Computed values

A C-on-N substitution (site 1 of 6) in orthorhombic Sc4InAlN6 in Pmm2 (1 in 24) was studied in CAM-B3LYP, where its computed largest E_g near the Fermi energy equals 3.533 eV, its computed E_LUMO − E_HOMO equals 3.533 eV, its net spin magnetization integrated over the cell equals 1 Bohr magnetons and its largest atomic spin magnetic moment equals 0.499 Bohr magnetons.

Within DD-r²SCANH, monoclinic ordered In0.5Ga0.5P0.5As0.5 in P2 is found to have a computed largest E_g near the Fermi energy of 1.190 eV and a computed E_LUMO − E_HOMO of 1.190 eV.

Within HSE06, a S-on-O substitution (5-fold site) in orthorhombic perovskite potassium niobate (16.7% S) is found to have a computed largest E_g near the Fermi energy of 2.119 eV and a computed E_LUMO − E_HOMO of 2.119 eV.

An Y-on-La substitution in hexagonal La3MnAlS7 in P63 (1 in 6) was studied in HSEsol (remark: not the ground state), where its computed largest E_g near the Fermi energy equals 2.594 eV, its computed E_LUMO − E_HOMO equals 2.594 eV, its net spin magnetization integrated over the cell equals 10 Bohr magnetons and its largest atomic spin magnetic moment equals 4.480 Bohr magnetons.

Within HSE06, a Sc-on-Ga substitution in wolframite-type gallium tantalate (1 in 4) is found to have a computed largest E_g near the Fermi energy of 5.159 eV and a computed E_LUMO − E_HOMO of 5.159 eV. Experimentally, undoped GaTaO4 (P2/c) has a band gap of 4.61 eV (powder, diffuse reflectance).

Within HSE06, cubic Cs2RbAlCl6 in Fm-3m is found to have a computed largest E_g near the Fermi energy of 5.990 eV and a computed E_LUMO − E_HOMO of 5.990 eV.

Within r²SCAN, a neutral Zr-on-Y antisite in Y2ZrO5 in C2/c (32-atom cell) is found to have a computed largest E_g near the Fermi energy of 4.595 eV and a computed E_LUMO − E_HOMO of 0.000 eV.

monoclinic Cd2HgTe3 in C2 was studied in LMBJ, where its computed largest E_g near the Fermi energy equals 1.101 eV and its computed E_LUMO − E_HOMO equals 1.101 eV.

Neutral antisite Br on the Na sublattice (site 2 of 2) in rhombohedral CsNa2YBr6 in R3 (30-atom cell) was studied in HSE06, where its computed largest E_g near the Fermi energy equals 2.794 eV and its computed E_LUMO − E_HOMO equals 2.794 eV.

A neutral N vacancy (next to 1 Al, 3 Sc and 2 Y) in YSc3Al2N6 in C2/m (36-atom cell) was studied in r²SCAN+SOC, where its computed largest E_g near the Fermi energy equals 0.554 eV and its computed E_LUMO − E_HOMO equals 0.000 eV.

Within sX-LDA, rhombohedral CsHSe in R3m is found to have a computed largest E_g near the Fermi energy of 3.256 eV and a computed E_LUMO − E_HOMO of 3.256 eV.

orthorhombic ordered Ga0.75Al0.25P0.25Sb0.75 in Amm2 was studied in HSE06, where its computed largest E_g near the Fermi energy equals 0.693 eV and its computed E_LUMO − E_HOMO equals 0.693 eV.

A Mo-on-Cr substitution in tetragonal strontium chromate in I41/a (1 in 4) was studied in HSE06, where its computed largest E_g near the Fermi energy equals 4.139 eV and its computed E_LUMO − E_HOMO equals 4.139 eV. In the lab, undoped SrCrO4 (P21/c) shows a band gap of 2.44 eV (powder, UV-visible diffuse reflectance).

Hf4TiS4Se6 in P3m1 was studied in HSE06+D3(BJ), where its computed largest E_g near the Fermi energy equals 0.563 eV and its computed E_LUMO − E_HOMO equals 0.563 eV.

Within DD-RSH-CAM+SOC, Pb substituting for Zn in ZnMoO4 in P2/c (1 in 8) is found to have a computed largest E_g near the Fermi energy of 2.902 eV and a computed E_LUMO − E_HOMO of 2.902 eV. As measured, undoped ZnMoO4 (wolframite, P2/c) has a band gap of 3.22 eV.

Within HSEsol, K2Cu4Nb2TeSe7 in P1 (close pair) is found to have a computed largest E_g near the Fermi energy of 2.160 eV and a computed E_LUMO − E_HOMO of 2.160 eV.

Within HSE06, a S-on-O substitution (site 1 of 3) in monoclinic CdZn2O3 in Cc (1 in 18) is found to have a computed largest E_g near the Fermi energy of 1.657 eV and a computed E_LUMO − E_HOMO of 1.657 eV.

Within HSE06, K3H2GeNO3 in P-1 is found to have a computed largest E_g near the Fermi energy of 4.889 eV and a computed E_LUMO − E_HOMO of 4.889 eV.

Within HSE06, an As-on-P substitution (site 5 of 6) in orthorhombic ordered Ga0.375Al0.625P in Amm2 (1 in 16) is found to have a computed largest E_g near the Fermi energy of 2.168 eV and a computed E_LUMO − E_HOMO of 2.168 eV.

A P-on-O substitution in tetragonal rutile tin dioxide (6.25% P) was studied in r²SCAN+D3(BJ)-ATM, where its computed largest E_g near the Fermi energy equals 0.751 eV and its computed E_LUMO − E_HOMO equals 0.751 eV. In experiments on undoped SnO2 (P42/mnm), the band gap is 3.6 eV (bulk).

Within r²SCAN+rVV10, triclinic Pb6SnPTe6 in P1 (far pair) is found to have a computed largest E_g near the Fermi energy of 0.719 eV and a computed E_LUMO − E_HOMO of 0.000 eV.

A Mg-on-Fe substitution in cubic Fr2NaFeCl6 in Fm-3m (1 in 4) was studied in SCAN0, where its computed largest E_g near the Fermi energy equals 3.203 eV, its net spin magnetization integrated over the cell equals 14 Bohr magnetons and its largest atomic spin magnetic moment equals 4.192 Bohr magnetons.

Within SOGGA, Cd3HgS4 in P-43m is found to have a computed largest E_g near the Fermi energy of 0.624 eV and a computed E_LUMO − E_HOMO of 0.624 eV.

orthorhombic Ag3TaSe2Te2 in Cmm2 was studied in LDA, where its computed largest E_g near the Fermi energy equals 1.257 eV and its computed E_LUMO − E_HOMO equals 1.257 eV.

Within mTASK, a neutral Na-site vacancy in tetragonal ordered Rb0.5Na0.5MgP in P4mm (24-atom cell) is found to have a computed largest E_g near the Fermi energy of 3.585 eV and a computed E_LUMO − E_HOMO of 0.000 eV.

Within HSE06, neutral Li at an interstitial site in orthorhombic ordered Si0.5Ge0.5 in Pmmn (32-atom cell) is found to have a computed largest E_g near the Fermi energy of 0.573 eV and a computed E_LUMO − E_HOMO of 0.000 eV. Experimentally, Si0.5Ge0.5 (alloy, amorphous) has an optical gap of 1.45 eV (film, hydrogenated a-Si,Ge:H, about 50 at.% Ge, glow discharge, Tauc plot).

A neutral native I interstitial in trigonal SrFeO6I in P312 (27-atom cell) was studied in PBEsol+U+SOC (remark: not the ground state), where its computed largest E_g near the Fermi energy equals 0.513 eV and its computed E_LUMO − E_HOMO equals 0.139 eV.

Within optB88-vdW, neutral H at an interstitial site in monoclinic Ba2Bi2S5 in C2/m (36-atom cell) is found to have a computed largest E_g near the Fermi energy of 1.456 eV and a computed E_LUMO − E_HOMO of 0.000 eV.

Within ωB97X, an Al-on-Sn substitution in trigonal HfSnS4 in P-3m1 (25% Al) (remark: doubtful: the moment doesn't fit the electron count, so bands are partly filled on this k-mesh) is found to have a computed largest E_g near the Fermi energy of 0.695 eV, a computed E_LUMO − E_HOMO of 0.000 eV, a net spin magnetization integrated over the cell of 0.625 Bohr magnetons and a largest atomic spin magnetic moment of 0.232 Bohr magnetons.

As substituting for Ga in zinc-blende GaN in F-43m (1 in 16) was studied in HISS, where its computed largest E_g near the Fermi energy equals 2.165 eV and its computed E_LUMO − E_HOMO equals 1.758 eV. In the lab, undoped GaN (zincblende, F-43m) shows a band gap of 3.3 eV (direct).

Within HSE06, tetragonal vanadium(III) oxyfluoride in P41212 is found to have a computed largest E_g near the Fermi energy of 2.479 eV, a computed E_LUMO − E_HOMO of 2.479 eV and a largest atomic spin magnetic moment of 1.640 Bohr magnetons.

Hg substituting for Ag in AgInPtO4 in Imma (1 in 4) was studied in HSE06, where its computed largest E_g near the Fermi energy equals 1.063 eV and its computed E_LUMO − E_HOMO equals 0.000 eV.